DFT (r2SCAN) run on titanium niobium nitride TiNbN₂ [R3̄m, No. 166] finished: D(E) averaged from about 0.2 eV below to about 0.2 eV above EF = 0.406 states/eV per atom, mean Fermi velocity ⟨vF⟩ = 7.263 10⁵ m/s
DFT (r2SCAN) run on thallium copper oxide TlCu₇O₄ [C2/m, No. 12] finished: atomic volume = 14.4 Å^3/atom
DFT (PBEsol) run on mercury silver bromide HgAgBr₂ [R3m, No. 160] finished: D(E) averaged from about 0.2 eV below to about 0.2 eV above EF = 0.631 states/eV per atom, mean Fermi velocity ⟨vF⟩ = 2.536 10⁵ m/s
DFT (PBEsol) run on titanium iridium silicide Ti₃IrSi₄ [Pm, No. 6], -3% uniaxial strain along [001] finished: atomic volume = 14.0 Å^3/atom
DFT (PBEsol) run on SiV2MoO10, sheet, +1.5% uniaxial strain in its plane, at right angles to a shortest lattice vector finished: E_strained − E_unstrained = 0.396 meV atom⁻¹, uniaxial stress (tension positive) = 0.581 N/m
DFT (PBEsol) run on ZrSnGe₄Si₂O₁₆ [Cm, No. 8], -0.8% uniaxial strain along [001] finished: atomic volume = 9.7 Å^3/atom
DFT (PBE) run on yttrium nickel germanide YNi₂Ge₂ [I4/mmm, No. 139] finished: atomic volume = 16.3 Å^3/atom
PET-MAD-S 1.6 (machine-learned potential) run on MoO2, sheet finished: average in-plane Young's modulus of the sheet = 234.8 N/m
r2SCAN+rVV10 run on FeNbS4 [P-6m2], spins ferromagnetic (remark: doubtful: it includes the strain energy of another functional's geometry) finished: enthalpy of formation = -0.77 eV/atom
DFT (PBEsol) run on tin lead silicide Sn₆PbSi₃ [Cm, No. 8], -4.5% uniaxial strain along [100], other dimensions held finished: D(E) averaged from about 0.2 eV below to about 0.2 eV above EF = 0.050 states/eV per atom, E_strained − E_unstrained = 19.19 meV atom⁻¹, uniaxial stress (tension positive) = -4.603 GPa
CHGNet 0.3.0 (machine-learned potential) run on lead telluride PbTe [P6₃/mmc, No. 194], -1.5% biaxial strain in the (0001) plane finished: atomic volume = 35.1 Å^3/atom [experiment: unstrained PbTe (Fm-3m): volume = 33.61 Å³/atom (298 K, diffraction)]
PBE+D3(BJ) run on Hg₂NBr [R3m, No. 160], at 4 GPa finished: lowest ω_opt(Γ) (< 0 if imaginary) = 11.77 1/cm
DFT (PBEsol) run on ordered Mg₀.₂₅Zn₀.₇₅S [P3m1, No. 156], -1.5% biaxial strain in the (0001) plane (remark: without LO-TO splitting) finished: ω_max(Γ) = 399 1/cm
DFT (r2SCAN) run on strontium calcium ruthenium oxide SrCaRu₂O₆ [I4̄2m, No. 121], -0.8% biaxial strain in the (001) plane finished: atomic volume = 11.7 Å^3/atom
HSE06@PBE run on lanthanum yttrium aluminum oxide LaYAl₂O₆ [I4̄2m, No. 121], -3.6% biaxial strain in the (001) plane finished: theoretical electronic band gap = 5.04 eV
DFT (r2SCAN) run on ZnAl2S4 [I-4] finished: ρ = 2.826 g/cc, average nearest-neighbor distance = 2.269 Å, unit cell dimension a = 5.303 Å, lattice constant c = 10.35 Å, mean bond length between the Al site and its 4 nearest neighbours = 2.258 Å [experiment: ZnAl2S4 (wurtzite, P63mc): density = 2.65 g/cm³]